| Formula | Space group | Method | Remark | Calculated E_g [eV] | measured |
|---|---|---|---|---|---|
| rhombohedral manganese dibromide | R-3m | HSE | - | 4.12 | MnBr2 (P-3m1): band gap = 5.1 eV (film, 2 layers, 1.7 K, scanning tunnelling spectroscopy) |
| tetragonal Rb₂K₄Co₂O₅ | P4₂/mnm | r2SCAN+U | - | 2.07 | - |
| LaYO2 | R-3m | r²SCAN | - | 0.00 | - |
| Ti6FeGe2 | P-62m | r²SCAN | - | 0.00 | - |
| orthorhombic HgZn₃S₄ | Pmn2₁ | HSE | - | 2.41 | - |
| orthorhombic CdSbCl | Ima2 | HSE | - | 0.73 | - |
| rhombohedral SrNi₂(AsO₄)₂ | R-3 | HSE | - | 4.82 | - |
| triclinic MnNb₄O₁₂ | P1 | r2SCAN+U | - | 2.34 | - |
| cubic Cs₂AgHoCl₆ | Fm-3m | r2SCAN+rVV10 | 4f levels left out | 4.36 | - |
| YSc5Sb6 | C2/m | HSE | - | 0.00 | - |
| rhombohedral Ti₃Ta₃Sn₂ | R32 | r²SCAN | - | 0.00 | - |
| monoclinic ReO₃Cl | P2₁/c | HSE | - | 5.09 | - |
| tetragonal CrAgAl₂ | P4/mmm | r²SCAN | - | 0.00 | - |
| tetragonal BaIr₂Ge₂ | I4/mmm | HSE | - | 0.00 | - |
| triclinic Li₂BaIrCl₈ | P-1 | HSE | - | 1.48 | - |
| BaCa2MnCl8 | P2/m | HSE | - | 5.53 | - |
| ZnCoP2O7 | P21/c | HSE | - | 4.90 | - |
| V2AuN | R-3m | r²SCAN | - | 0.00 | - |
| Ni2InTaO6 | R3 | HSE | - | 4.43 | - |
| Ti2VCl6 | C2/m | r2SCAN+U+rVV10 | - | 2.10 | - |
| hexagonal titanium mononitride | P6₃/mmc | HSE | - | 0.00 | TiN (rock-salt (B1), Fm-3m): band gap = 0 eV (a metal, no gap) |
| K4GeBr6 | P4/mnc | HSE | - | 3.95 | - |
| C8H5FO4 | P21/m | r2SCAN+rVV10 | - | 3.29 | - |
| KOH·H2O | P21/c | r²SCAN | - | 5.17 | - |
| Cs2GeF6 | Fm-3m | r²SCAN | - | 7.37 | - |
| monoclinic LaRh₄O₈ | C2/m | HSE | - | 0.64 | - |
| monoclinic tantalum(V) oxybromide | C2/m | HSE | - | 3.38 | - |
| orthorhombic SrAu₂GeSe₄ | I222 | HSE | - | 1.14 | - |
| monoclinic LaScFe₂Ge₂C | Cm | r²SCAN | - | 0.00 | - |
| triclinic C₁₃H₁₄Cl₂F₆N₃P | P-1 | r2SCAN+rVV10 | - | 3.41 | - |
| tetragonal CeNiBi₂ | P4/nmm | HSE | - | 0.00 | - |
| rhombohedral Tl₂SrInI₆ | R3 | HSE | - | 0.62 | - |